Calculated properties

r²SCAN run on NaLi3(NH2)4 (space group I-4) finished: maximum polar LO phonon wavenumber = 3486 cm^-1
r²SCAN+U run on ZnNi2F6 (space group P42/mnm), evaluated at temperature T = 600 K finished: heat-carrier mean free path (median) = 8.9 nm, κ-weighted median phonon speed = 2.9 km/s, median relaxation time τ of the heat carriers = 2.8 ps
r²SCAN run on LiGaAs2O7 (space group C2) finished: optical permittivity ε_opt = 3.25, refraction index = 1.80, double refraction = 0.021, sub-bandgap reflectance = 0.082, electronic contribution to the polarizability = 12.7 Å³ per formula unit, maximum polar LO phonon wavenumber = 1013 cm^-1
r²SCAN+U and HSE06 run on Li2Mn(SO4)2 (space group P21/c) finished: frequency ω of the strongest infrared-active mode = 1097 cm^-1, band strength A of the most intense IR absorption = 1752 km/mol, total integrated IR intensity = 7885 km/mol, maximum polar LO phonon wavenumber = 1234 cm^-1
r²SCAN run on orthorhombic SrCuO2 finished: specific heat cv at 298 K = 0.458 J g⁻¹ K⁻¹
r²SCAN+U run on MnSiO3 (space group P21/c), at 300 K finished: median velocity of phonons carrying heat along the worst-conducting direction = 2.2 km/s, κ-weighted median phonon lifetime for transport along the least conductive direction = 8.5 ps
r²SCAN+rVV10 run on stibnite antimony(III) sulfide, evaluated at temperature T = 300 K finished: median velocity of phonons carrying heat along the best-conducting direction = 1.8 km/s, median lifetime of the phonons responsible for heat conduction along the easiest heat-flow direction = 4.5 ps
r²SCAN+rVV10 run on Ge2TeSe (space group Pm) (remark: without LO-TO splitting) finished: top zone-centre optical mode = 178 cm^-1
r²SCAN run on Y3Ge4 (space group Cmcm) finished: percent change in lattice parameter a per 1% change in volume = 0.35, percentage b-axis strain at 1% volumetric strain = 0.28, percentage lattice strain Δc/c at 1% volume dilatation = 0.36
r²SCAN run on DyPtBi (space group F-43m) finished: phonon free energy Fph(50 K) = 18 meV atom⁻¹, phonon free energy Fph(100 K) = 11 meV atom⁻¹, phonon free energy Fph(200 K) = -18 meV atom⁻¹, phonon free energy Fph(298 K) = -58 meV atom⁻¹, phonon free energy Fph(600 K) = -227 meV atom⁻¹, phonon free energy Fph(1000 K) = -510 meV atom⁻¹
r²SCAN+U run on Ti7O13 (space group P-1) finished: average volume per atom = 10.7 A^3/atom; vs experiment: volume 10.52 Å³/atom (diffraction)
r²SCAN + SOC run on Mg3Cu2Zn2P4 (space group P-3m1) (remark: The undoped crystal's own electrons and holes change the coefficient by 10 μV/K or more up to 10²⁰ per cm³ at 300 K, up to 10²⁰ at 600 K and up to 10²⁰ at 900 K, and the second set's often at heavier doping and lower temperature too. Those values, of which some even have their sign reversed, hang on the overlap, and on giving electrons and holes the same relaxation time. r2SCAN can close a real gap. HSE06 gives these bands a gap of 0.13 eV) finished: intrinsic σ/τ at 300 K = 14 ×10¹⁸ per Ω m s, intrinsic σ/τ at 600 K = 18 ×10¹⁸ per Ω m s, intrinsic σ/τ at 900 K = 22 ×10¹⁸ per Ω m s